compound  space group  functional  formation energy [eV per atom]  observed
dipalladium silicide (Pd2Si)  P-62m, no. 189  r2SCAN-L  -0.59  formation enthalpy -240 kJ/mol (298 K)
cubic spinel zinc gallium oxide  -  PBE  -1.75  -
marcasite-type RuSb2  Pnnm  HSE06, corrected for spin-orbit coupling  -0.43  formation enthalpy -50.39 kJ/mol (powder, high-temperature direct synthesis calorimetry)
palladium(II) iodate (Pd(IO3)2)  Pbca, no. 61  LDA  -0.56  -
GdScS3  Pnma, no. 62  vdW-DF-cx  -2.14  -
D023 hafnium trialuminide  I4/mmm, no. 139  LAK  -0.42  formation enthalpy -148 kJ/mol, or -0.384 eV per atom (give or take 0.021, at 300 K, by direct drop calorimetry)
zinc-blende InP  F-43m  r2SCAN+rVV10  -0.35  formation enthalpy -88.7 kJ/mol, or -0.46 eV/atom (298 K)
molybdenum boron carbide (Mo2BC)  Cmcm, no. 63  PBE0  -0.28  -
TeI4  I41/amd  LAK  -0.10  TeI4 (phase not stated): formation enthalpy -45.18 kJ/mol, or -0.09365 eV/atom (298.15 K, vapour pressure)
strontium zirconium oxide (SrZrO3)  Pnma, no. 62  r2SCAN0  -3.64  formation enthalpy -1778.2 kJ/mol (298 K)
Na3Li(SO4)2·6H2O  R3c  PBE  -1.38  -
chromium heminitride (Cr2N)  P-31m, no. 162  r2SCAN+D3  -0.47  formation enthalpy -129 kJ/mol, or -0.446 eV/atom
CeCu2Si2  I4/mmm, no. 139  r2SCAN+rVV10  -0.61  -
β-digallium triselenide  -  r2SCAN0  -0.78  Ga2Se3 (phase not stated): formation enthalpy -406 kJ/mol, or -0.8416 eV/atom
Pb3(B3O7)(NO3)  Pnma, no. 62  HSEsol  -1.69  -
zinc tin antimonide (ZnSnSb2)  I-42d, no. 122  PBE+D3  0.02  -
pyrochlore La2Hf2O7  Fd-3m  r2SCAN, corrected for spin-orbit coupling  -3.85  -
pyrite-type zinc disulfide  -  r²SCAN  -0.51  -
Ni2P  P-62m  r2SCANh  -0.52  formation enthalpy -44 kcal/mol (298 K)
defect chalcopyrite HgIn2Te4  -  r2SCAN+D3  -0.39  -
TlAgTe2  I-4m2, no. 119  r2SCAN+rVV10, corrected for spin-orbit coupling  -0.01  formation enthalpy -71.51 kJ/mol (298 K, EMF)
skutterudite PrRu4P12  -  optB88-vdW  -0.66  -
BaCuTeF  P4/nmm, no. 129  rev-vdW-DF2  -2.01  -
MgCu2  Fd-3m  r2SCAN+rVV10  -0.11  formation enthalpy -33.9 kJ/mol (MgCu2 type (C15), 298 K)